According to DFT (PBEsol), GaB2As2Sb (space group Imm2) (+1% biaxial strain in the (100) plane) has an atomic volume of 17.8 Å3/atom.

According to DFT (PBEsol), lead(II) telluride (space group P6_3/mmc) (+2% axial strain along [0001] at fixed cross-section) has an absorption edge at α = 10 μm⁻¹ of 1.410 eV, a R at 589 nm of 62.73 %, a n(589 nm) of 4.870, an extinction coefficient at 589 nm of 4.220, a n(193 nm) of 0.540 and an extinction coefficient at 193 nm of 1.825. Measurements on unstrained PbTe (Fm-3m) find a refractive index of 5.48 (at 18520 nm).

At the PET-OMat-S (machine-learned potential) level, lithium persulfide (space group I4/mmm) shows an atomic volume of 20.9 Å3/atom.

According to HSE06+D3, C4H8N3O4P (space group P1) (at 1.5 GPa) has a calculated band gap of 4.57 eV.

At the GLLB-SC level, SrPbH2O2ClBr (space group P3m1) (under uniaxial strain of -0.8% in the [11-20] direction) shows a hole conductivity effective mass (directional harmonic mean) of 2.199 m_e.

According to MN12-SX, Cd5ZnS4TeSe (space group Pm) has a calculated band gap of 1.15 eV.

According to rev-vdW-DF2, W3VSe8 (space group P-6m2) (+0.8% equibiaxial strain in (10-10)) has an atomic volume of 20.9 Å3/atom.

At the MACE-MPA-0 (machine-learned potential) level, In3Al3P5Sb (space group P3m1) (+3% equibiaxial strain in (10-10)) shows a strain energy per atom of 16.11 meV atom⁻¹ and a ⟨σ∥⟩ (tension positive) of 3.377 GPa.

At the hybrid DFT (HSE06) level, MgMnRu2 (space group R-3m) (+3% (0001) biaxial strain, out-of-plane dimension fixed) shows a DOS within ~0.4 eV of EF of 0.625 states/eV per atom, a spin polarization near the Fermi level of -30.46 % and a largest atomic spin magnetic moment of 3.934 Bohr magnetons.

At the DFT (PBEsol) level, Au3TaTe4 (space group P-42m) shows an atomic volume of 27.1 Å3/atom.

At the PBEsol+DMFT level, Ni3GeTe4 (space group I-42m) shows a largest persistent d-electron local moment in the paramagnet of 0.163 Bohr magnetons, a maximum equal-time d-shell moment of 0.989 Bohr magnetons and an effective mass enhancement of 1.542.

At the hybrid DFT (HSE06) level, La3Ru2Sn3 (space group C2/m) shows a bulk modulus K of 67 GPa.

At the DFT (r2SCAN) level, NbIrGa5 (space group P4/mmm) shows a calculated band gap of 0.00 eV.

At the HSE06+D3(BJ) level, VTaCSe2 (space group P3m1) (remark: without LO-TO splitting) shows a highest phonon wavenumber at q = 0 (without LO–TO splitting) of 632 cm⁻¹.

At the HSE06+D3 level, Bi6Se4S2Te3 (space group P-1) shows a calculated band gap of 1.54 eV.

At the r²SCAN+D3(BJ) level, C12H14N4O2 (space group P2_1/c) (pressurized to 3 GPa) shows an electron band mass of 2.06 m_e.

At the DFT (r2SCAN) level, Ti2Ni2Zn3 (space group C2/m) shows a heat of formation of -0.31 eV/atom.

According to DFT (PBEsol), Cr4Sn (space group I4/m) has a heat of formation of 0.18 eV/atom.

At the hybrid DFT (HSE06) level, MgVO3 (space group Cmcm) (+1.6% equibiaxial strain in (100)) shows a hole conductivity effective mass (directional harmonic mean) of 4.919 m_e, a largest atomic spin magnetic moment of 1.029 Bohr magnetons, a strain energy per atom of 5.900 meV atom⁻¹ and a ⟨σ∥⟩ (tension positive) of 4.359 GPa.

According to DFT (r2SCAN), TiGe (space group P4/mmm) has a DOS within ~0.2 eV of EF of 0.527 states/eV per atom and an average Fermi velocity of 4.584 10⁵ m/s.

According to HSE06+D3, C8H19AlCl2N2 (space group P2_1) has an atomic volume of 9.5 Å3/atom. As measured, it has a volume of 9.81 Å³/atom (100 K, diffraction).

According to PBEsol+SOC, Ti3Ag3Pd2 (space group R-3m) has a DOS within ~0.2 eV of EF of 1.184 states/eV per atom, a largest atomic spin magnetic moment of 0.167 Bohr magnetons and a highest atom-resolved orbital moment mL in absolute value of 0.004 Bohr magnetons.

At the HSE12s level, AsS2 (space group C2/m) shows a calculated minimum direct band gap of 1.730 eV.

At the PET-OMAD-S (machine-learned potential) level, In2GaS (space group Cmcm) (-3% equibiaxial strain in (010)) shows a strain energy per atom of 10.84 meV atom⁻¹ and a ⟨σ∥⟩ (tension positive) of -2.768 GPa.

According to DFT (LDA), Ga6P2AsSb3 (space group P3m1) (+2% biaxial strain in the (0001) plane) has an atomic volume of 24.9 Å3/atom.

According to hybrid DFT (HSE06), Pd3Cu2 (space group R-3m) has a heat of formation of -0.14 eV/atom.

At the DFT (r2SCAN) level, AlGaS2Te (space group Pmm2) ([100]–[001] shear strain: +3%) shows a calculated band gap of 2.61 eV.

At the AM05 level, HfWO5 (space group C2/m) (under uniaxial strain of -0.5% in the [001] direction) shows a calculated minimum direct band gap of 1.950 eV.

According to mBEEF, V2Au (space group C2/m) (+1% equibiaxial strain in (100)) has a DOS within ~0.2 eV of EF of 0.990 states/eV per atom.

According to DFT (PBEsol), MgCdNi4Ga2 (space group Cmmm) (remark: doubtful: it relaxed to a cell whose proportions differ from the given one's by over 8%) has a DOS within ~0.2 eV of EF of 0.582 states/eV per atom, a shear modulus (VRH average) of 34.68 GPa, a Young's modulus (Voigt–Reuss–Hill average) of 96.39 GPa, a Poisson's ratio (Hill) of 0.390, a longitudinal acoustic velocity (polycrystalline average) of 4.816 km/s and an isotropic aggregate VS of 2.047 km/s.

At the hybrid DFT (HSE06) level, dimagnesium carbide (space group Fm-3m) shows an atomic volume of 13.2 Å3/atom.

According to HSEsol, HfRh (space group Pmma) has a DOS within ~0.4 eV of EF of 0.517 states/eV per atom.